First-principles data

At the HSE level, As1 Ba1 I1 O2 (#63) shows a theoretical least direct gap of 3.93 eV. According to r2SCAN+rVV10, Ni3Ag2Ge (P-1) (no spin) has a formation energy of -0.1 eV per atom. According to r²SCAN, O6 Sn2 Zr1 (#58) has a density of 6.33 g/cm³ and a cohesive energy of 5.72 eV/atom. At the DFT code (r2SCAN) level, SnS (dopant: Na, doping density: 10^16/cm³, growth: 400 °C at anion share 1) shows a log10 of the holes per cm³ of 19.78, a log10 of the solubility per cm³ of 20.31 and a supersaturation of -0.697 eV. At the r²SCAN level, Ac2 Al1 Ru2 (#64) shows a density of 9.56 g/cm³, an energy above competing phases of 86 meV/atom and a states at Fermi level of 0.55 per eV per atom. At the r2SCAN+rVV10 level, the (010) surface of NbOF3 (Imm2) shows a semilocal ionisation energy of 9.99 eV and a semilocal electron affinity of 5.77 eV. According to GGA-PBEsol, Ga1 Pt3 Rh2 (#193) has a density of 16.54 g/cm³ and a states at Fermi level of 1.38 per eV per atom. At the r2SCAN+D4 level, Ag2 Br6 Hf1 (#148) shows a formation energy of -1.1 eV per atom. According to VASP (PBE+U), GaN containing barium as an impurity has a level above the valence edge of 1.216 eV, a log10 of the hole capture coefficient of -9.07 cm³/s, a DLTS peak temperature of 579 K and a luminescence energy of 1.60 eV. According to r²SCAN, Lu1 P2 Ru2 (#139) has a volume of 15 Å³ per atom. According to r²SCAN, Ac1 Ge1 Ni1 (#129) has a density of 8.67 g/cm³, an energy above competing phases of 71 meV/atom, a cohesive energy of 4.62 eV/atom and a states at Fermi level of 0.68 per eV per atom. According to r²SCAN, F6 Ni1 Rb2 (#225) has a hole self-trapping energy of 0.78 eV and a depth of the self-trapped hole's level of 1.64 eV. According to r²SCAN, F6 Mg2 Rb1 Tl1 (#225) has a density of 5.57 g/cm³, an energy above competing phases of -1 meV/atom and a cohesive energy of 4.46 eV/atom. At the r2SCAN+rVV10 level, Cu1 Si1 Te4 Tl1 (#82) shows a density of 6.29 g/cm³, an energy above competing phases of 55 meV/atom and a cohesive energy of 3.16 eV/atom. According to GGA-PBE, a Ca1 Lu1 Pd2(331) slab (#225) has a surface energy of 0.9 J/m². At the HSE (33% exact exchange) defect and phase energies in mass action level, GaP, doped with 10^17.2 cm⁻³ Zn, grown at 500 °C with anion share 0 and 10^−2 bar of hydrogen, annealed at 500 °C shows a log10 of the solubility per cm³ of 16.46 and a supersaturation of 0.204 eV. At the r²SCAN level, α-Zn$_2$V$_2$O$_7$ shows a density of 3.95 g/cm³, an energy above competing phases of -20 meV/atom and a cohesive energy of 5.17 eV/atom. According to HSE06, with the vacuum from r2SCAN+rVV10, a N3 Ta1 Zn2(100) slab (#36) has an ionisation energy by HSE06 of 6.33 eV and an electron affinity by HSE06 at the most stable face of 2.75 eV. At the r2SCAN+rVV10 level, Ba1 H1 In1 Si1 (#156) shows a density of 5.07 g/cm³, an energy above competing phases of 8 meV/atom and a cohesive energy of 3.50 eV/atom. According to r²SCAN, Al1 Ga2 I5 (#14) has a volume of 44 Å³ per atom. At the r2SCAN+rVV10 level, beta-BaZn$_2$As$_2$ (#139) shows a volume of 23 Å³ per atom. Experimentally, BaZn2As2 (Pnma) has a volume of 23.19 Å³/atom (diffraction). According to r2SCAN+rVV10, Ge2 Ni2 Th1 (#139) has a net magnetic moment of 0.0 μB per atom. According to our DFT code (PBEsol), Si: silicon with 2 C and 1 O added, and 2 Si removed, structure 9d511c has an energy from the start of -1.92 eV. According to r²SCAN, Cs2 Gd1 Na3 O4 (#72) (remark: the magnetic order is undecided) has a net magnetic moment of 0.7 μB per atom. At the r²SCAN level, Al9 Ca1 Cu1 (#129) (spin polarization neglected) shows a volume of 17 Å³ per atom. At the DFT code (r2SCAN) level, WS2, doped with 10^20.6 cm⁻³ Nb, grown at 850 °C with anion share 0.85 shows a log10 of the holes per cm³ of 20.60 and a supersaturation of -0.0799 eV. At the r2SCAN+U level, NaMoSbO6 (Ima2) shows a density of 4.07 g/cm³ and an energy above competing phases of 17 meV/atom. According to G₀W₀@r2SCAN, Sr4Ca2Se3Cl6 (P31m) (start: r²SCAN) has a least direct gap by G0W0 from r2SCAN of 5.80 eV and an excess of the least direct gap over the band gap by G0W0 from r2SCAN of 0.12 eV. According to r²SCAN, Ca2IrB (P-3m1) has a density of 5.74 g/cm³, an energy above competing phases of -4 meV/atom, a cohesive energy of 4.87 eV/atom and a states at Fermi level of 0.45 per eV per atom. At the r2SCAN+rVV10 level, a Cs1 H1 N2 Si1(010) slab (#15) shows an ionization potential of 1.8 eV. According to HSE06+D3, Be2SiAs2I2 (P-4m2) has a theoretical band gap of 1.8 eV. According to our DFT code (PBEsol), 1L-WSe$_2$ (+2 O, +1 H, −1 Se), config. 658460 has an energy from the start of -1.90 eV.